Compound; Space group; System; measured; Functional; Result
K3Ta2FeO9; P-3m1; neutral K vacancy (site 2 of 2), 30-atom cell; -; DFT-HSE06; "calculated largest gap near EF 0.769 eV; calculated highest occupied to lowest unoccupied eigenvalue gap 0.000 eV; total spin magnetic moment of the cell 7 μB; highest spin moment of any atom 2.742 μB"
orthorhombic W2STe3; Pmn2_1, no. 31; phosphorus-for-sulfur substitution (P_S), substitution level 1/4; -; DFT (LDA); "calculated largest gap near EF 0.257 eV; calculated highest occupied to lowest unoccupied eigenvalue gap 0.000 eV"
monoclinic Sr2SiS4; P2_1/m, no. 11; iodine-for-sulfur substitution (I_S) (site 2 of 3), substitution level 1/16; undoped Sr2SiS4 (monoclinic P21/m): band gap = 4.35 eV (powder, diffuse reflectance); DFT-r2SCAN; "calculated largest gap near EF 1.531 eV; calculated highest occupied to lowest unoccupied eigenvalue gap 1.047 eV"
tetragonal Ga2AlN3; P-4m2, no. 115; -; Ga2AlN3 (alloy, P63mc): band gap = 4.09 eV (film, photoluminescence peak); GLLB-SC; "calculated largest gap near EF 3.929 eV; calculated highest occupied to lowest unoccupied eigenvalue gap 3.929 eV"
monoclinic BaAl4O7; C2/c, no. 15; zinc-for-aluminum substitution (Zn_Al) (site 2 of 2), substitution level 1/8; -; r2SCAN+D3(BJ)-ATM; "calculated largest gap near EF 4.219 eV; calculated highest occupied to lowest unoccupied eigenvalue gap 0.000 eV"
HfTi3Si2C6; P3m1; -; -; GW (G0W0 from r2SCAN); "calculated largest gap near EF 1.226 eV; calculated highest occupied to lowest unoccupied eigenvalue gap 1.226 eV"
KTe; P63/mmc; I substituting for Te, 1 in 16; -; DFT-HSE06; "calculated largest gap near EF 1.363 eV; calculated highest occupied to lowest unoccupied eigenvalue gap 0.000 eV"
tetragonal Ti3Ni4As4; I-42m, no. 121; -; -; DD-RSH-CAM; "calculated largest gap near EF 0.773 eV; calculated highest occupied to lowest unoccupied eigenvalue gap 0.773 eV"